compound, symmetry, case, lab value, method, calculated VBM–CBM gap [eV]
rock-salt sodium fluoride, -, "+1% biaxial strain parallel to (001), zero out-of-plane strain", unstrained NaF (Fm-3m): band gap = 11.0 eV, mBJ, 11.01
cubic K3Bi, Fm-3m, on the lattice of K3Sb, -, PBEsol+D3(BJ), 0.41
TiIn₂, I4/mmm, -, -, PBE, 0.00
Cu₂O (red copper oxide), Pn3̄m, -, band gap = 2.1 eV (cuprite), GW (G₀W₀@PBEsol), 1.33
Sn₂GeSi, P4̄m2, uniaxial [001] strain of +1%, -, B3LYP, 0.97
B1 calcium monosulfide, -, P = 4 GPa, CaS (Fm-3m) at ambient pressure: band gap = 4.41 eV, HSE06@PBE, 3.34
Ni₃Sn₂O₂, R3̄m, -, -, r2SCAN, 0.00
wurtzite GaN, P63mc, at 9 GPa, "GaN (wurtzite, P63mc) at ambient pressure: band gap = 3.4 eV (optical)", HSE06@PBE, 3.55
HfNiGe, F4̄3m, -, -, PBEsol, 0.59
zinc-blende CdTe, F-43m, +0.5% biaxial strain in the (001) plane, "unstrained CdTe (zincblende, F-43m): band gap = 1.56 eV (300 K)", PBEsol, 0.61
half-Heusler HfNiSi, -, -, -, PBE, 0.68
BN, F-43m, -, band gap = 6.4 eV (cubic), HSE06@PBE, 5.86
InAu₂Sb, P6̄m2, -, -, PBEsol, 0.00
MgS, F-43m, -, -, GW (G₀W₀@PBEsol), 5.07
Cs2HgO2, I4/mmm, -, -, PBE0@PBE, 4.43
NbRu3Al2, P-3m1, -, -, optB88-vdW, 0.00